With r2SCAN+D4, we obtain for BiAs (bismuth arsenide) (space group R32) a net spin moment of 0.00 μB/atom.

Calculations on MnNiSi (space group F-43m) with r²SCAN yield a maximum local magnetic moment of 3.29 Bohr magnetons, a magnetic polarization J of 0.91 T, an abs(P(E$_{F}$)) of 21 % and a FM stabilisation energy against the most favourable competing order of 145 meV per magnetic atom. In experiments on MnNiSi (Pnma), the saturation moment per atom is 0.8733 μB (saturation magnetization).

Calculations on the (010) surface of Mg11BeSnSi11As24 (space group P1) with r²SCAN yield an E$_{surf}$ of 0.83 J/m2.

Calculations on SrCs$_{2}$SiO$_{4}$ (space group Pca2$_{1}$) with r²SCAN yield a crystal density of 4.66 g/cm3, a decomposition energy (negative if stable) of 28 meV atom⁻¹ and a cohesive energy E$_{c}$ of 5.02 eV/atom.

Calculations on Sn$_{2}$MnSr$_{2}$O$_{8}$ (space group C2/m) with r2SCAN+U yield a crystal density of 5.44 g/cm3 and a decomposition energy (negative if stable) of 26 meV atom⁻¹.

Calculations on La3SiTe2 (space group C2/c) with r2SCAN+rVV10 yield a net spin moment of 0.00 μB/atom.

Calculations on Be7Si11C4N14 (space group Pmc21) with a calculation of effective masses (r2SCAN on HSE06's structure, without spin-orbit coupling) (remark: or more) yield a hole effective mass in the heaviest direction of 50 m_e.

Calculations on the (010) surface of MgTi3Fe2Zn (space group Cmmm) with r²SCAN yield an E$_{surf}$ of 0.78 J/m2.

With r2SCAN+rVV10, we obtain for BiAsTe$_{3}$ (space group Fdd2) a compression modulus of 21 GPa.

Calculations on Pb$_{3}$BaS$_{4}$(110) (space group Pm-3m) with r2SCAN+rVV10 yield an E$_{surf}$ of 0.47 J/m2.

Calculations on CaY2Te4 (space group R-3m) (element: Te) with r2SCAN+rVV10 yield an energy to create one tellurium vacancy on a crystal facet of 3.71 eV.

With r2SCAN+rVV10, we obtain for InBa$_{2}$Sb$_{2}$F(112) (space group P2$_{1}$2$_{1}$2$_{1}$) an E$_{surf}$ of 0.66 J/m2.

Calculations on Sn$_{3}$Ge$_{19}$Si$_{4}$ (space group R3) with the study of doping limits (r2SCAN+rVV10, against HSE06's band edges) yield an n-type dopability limit below the conduction-band minimum (CBM) of -0.24 eV and a p-type doping limit relative to the valence band maximum of -1.38 eV.

With a learned potential, on a structure that the potential relaxed and DFT didn't, we obtain for Cu$_{3}$La$_{3}$CaIO$_{12}$ (space group R-3c) a MLIP-relaxed volume (no DFT relaxation) of 12.24 A^3/atom, a MLFF formation energy E$_{form}$ of the MLFF-optimised structure without DFT re-optimisation of -2.083 eV/atom and a MLIP energy above competing phases (MLIP-relaxed structure, no DFT relaxation) of 99 meV atom⁻¹.

Calculations on CdAgLiSiO$_{4}$ (space group I-4) with r2SCAN+rVV10 yield a net spin moment of 0.00 μB/atom.

Calculations on a Li-for-Mg substitution in MgPbCl$_{6}$ (space group P-31c) with derived from HSE06, and from the study of a defect (r2SCAN+rVV10, against HSE06's band edges, with one trapped carrier's self-interaction removed) yield an impurity acceptor level depth, measured from the closest band edge of 1.41 eV.